{"compound": "Ga2MoO6", "space_group": "Pbcn", "method": "r2SCAN+rVV10", "mean atomic volume [Å³/atom]": 10.1}
{"compound": "K2GeBr4Cl2", "space_group": "I4/mmm", "system": "(101) surface", "method": "the study of adsorption in HSE06 (starting from r2SCAN+rVV10's structures)", "E_ads of CO (HSE06) [eV]": -0.12}
{"compound": "GdSbI₆", "space_group": "C2", "method": "HSE06", "theoretical band gap [eV]": 2.99}
{"compound": "Hf3Zn3C", "space_group": "Fd-3m", "system": "(100) surface", "method": "r2SCAN", "surface energy σ [J m⁻²]": 2.26}
{"compound": "ScSe₃", "space_group": "Cmcm", "method": "vdW-DF-cx", "ρ_calc [g/cm3]": 5.64, "ΔE vs. competing phases [meV atom⁻¹]": 11, "total DOS at the Fermi energy [per eV per atom]": 0.18}
{"compound": "Al₂Zn₃Te₆", "space_group": "R3", "system": "neutral missing Te atom (VTe), Te-rich", "method": "r2SCAN+rVV10", "defect formation energy [eV]": 2.47}
{"compound": "alpha-Hg (123̄2)", "method": "r2SCAN+rVV10", "surface energy σ [J m⁻²]": 0.51}
{"compound": "Ru4Ir3", "space_group": "P63/m", "method": "r2SCAN", "magnetic moment per atom [μB per atom]": 0.00}
{"compound": "NbMn₂S₆", "space_group": "P3̄1m", "method": "HSE06", "theoretical band gap [eV]": 0.00}
{"compound": "Ca2LaIr", "space_group": "Cmcm", "system": "(010) surface", "method": "r2SCAN+rVV10", "surface energy σ [J m⁻²]": 0.56}
{"compound": "CdCa₃", "space_group": "Pm3̄m", "method": "r2SCAN", "ρ_calc [g/cm3]": 2.85, "ΔE vs. competing phases [meV atom⁻¹]": 81, "cohesive energy [eV per atom]": 1.95, "total DOS at the Fermi energy [per eV per atom]": 0.98}
{"compound": "NiTa₂Ge (001)", "space_group": "P2₁/m", "system": "no spin", "method": "r2SCAN", "surface energy σ [J m⁻²]": 2.47}
{"compound": "HgBiCsSe₃", "space_group": "Cmcm", "method": "r2SCAN+rVV10", "shear modulus of elasticity [GPa]": 15, "elastic modulus [GPa]": 38}
{"compound": "CuLi₂O₂", "space_group": "Immm", "method": "a learned potential, on slabs that it relaxed and DFT didn't", "weighted surface energy ⟨γ⟩ from the Wulff construction (slabs optimised with an ML potential, not with DFT) [J m⁻²]": 0.795, "fractional contribution of the dominant facet family to the Wulff surface area, using MLFF-relaxed rather than DFT-relaxed slabs [%]": 53, "flatness of the Wulff construction from slabs optimized with a machine-learned interatomic potential and not with DFT": 1.42, "elongation of the Wulff polyhedron based on surface slabs relaxed by a machine-learned force field instead of DFT": 1.15, "equilibrium morphology sphericity (slabs optimised by ML potential, not by DFT)": 0.83}
{"compound": "α-Al₂O₃", "space_group": "R3̄c", "method": "DD-r2SCANH", "minimum direct energy gap less the fundamental gap with the dielectric-dependent hybrid DD-r²SCANH [eV]": 0.00}
{"compound": "Ta₂Bi₂BaO₉", "space_group": "Cmc2₁", "method": "r2SCAN", "mean atomic volume [Å³/atom]": 14.3, "experiment": "Ta2Bi2BaO9 (I4/mmm): volume 14.09 Å³/atom (diffraction)"}
{"compound": "Ge3TeSe2", "space_group": "Cm", "method": "r2SCAN+D4", "formation energy [eV per atom]": -0.13}
{"compound": "GdBiO3", "space_group": "R-3", "system": "(0001) surface", "method": "r2SCAN", "ionization potential (IP) [eV]": 4.07}
{"compound": "WGa₁₅Se₄₀", "space_group": "P1", "method": "r2SCAN+rVV10", "remark": "the magnetic order is undecided", "magnetic moment per atom [μB per atom]": 0.05}
{"compound": "PbLa₃O", "space_group": "Pm3̄m", "method": "r2SCAN+rVV10", "magnetic moment per atom [μB per atom]": 0.00}
{"compound": "V₄La₁₁O₂₆", "space_group": "P1", "method": "r2SCAN+U", "mean atomic volume [Å³/atom]": 16.0}
{"compound": "SnAl₄C₄", "space_group": "P6₃mc", "method": "r2SCAN", "shear modulus of elasticity [GPa]": 111, "elastic modulus [GPa]": 270}
{"compound": "Fe5Pd7", "space_group": "P4/mmm", "system": "(112) surface", "method": "PBEsol", "surface energy σ [J m⁻²]": 2.05}
{"compound": "Cd₃O₂S", "space_group": "Cc", "method": "r2SCAN", "bulk modulus [GPa]": 88}
{"compound": "ordered CuIn₀.₅Ga₀.₅TeSe", "space_group": "C2", "method": "a search for surface states (r2SCAN+rVV10)", "remark": "may differ on a face or cut of like energy", "theoretical intrusion of empty surface bands into the bulk gap [eV]": 0.00, "theoretical intrusion of filled surface bands into the bulk gap [eV]": 0.00, "theoretical energy range of the band gap covered by surface states [eV]": 0.00}
{"compound": "melilite-type Be₂Y₂GeO₇", "method": "r2SCAN", "formation energy [eV per atom]": -3.13}
{"compound": "In3GeO6", "space_group": "R-3", "system": "(0001) surface", "method": "r2SCAN", "surface energy σ [J m⁻²]": 0.59}
{"compound": "BiSe₂", "space_group": "P2₁/c", "system": "no spin", "method": "r2SCAN", "formation energy [eV per atom]": -0.29}
{"compound": "W₂CuTmO₈", "space_group": "P2/c", "system": "Mg interstitial (Mgᵢ)", "method": "the study of a defect in HSE06 (with r2SCAN's lattice and size correction)", "remark": "4f levels left out", "EC − ED (HSE06) [eV]": 0.78, "deepest defect level from the nearest band edge (HSE06) [eV]": 0.78}
{"compound": "CuPd₄Sb (131)", "space_group": "Cmmm", "method": "RPA, on RPBE's structures", "E_ads(H) from the RPA [eV]": -0.54, "CO adsorption energy E_ads calculated within the random-phase approximation (RPA) [eV]": -1.22, "RPA adsorption energy of H relative to that of CO [eV]": 0.69}
{"compound": "RuThSi₃ (112)", "space_group": "I4mm", "system": "sites: 2", "method": "RPA, on RPBE's structures", "CO adsorption energy E_ads calculated within the random-phase approximation (RPA) [eV]": -1.77}
{"compound": "Co₂Fe₇", "space_group": "P3̄m1", "method": "OFR2", "max. atomic moment [μB]": 2.70, "saturation magnetization [T]": 2.44, "absolute value of the spin polarization at EF [%]": 12, "lowest energy among non-FM spin configurations, referenced to FM [meV per magnetic atom]": 100}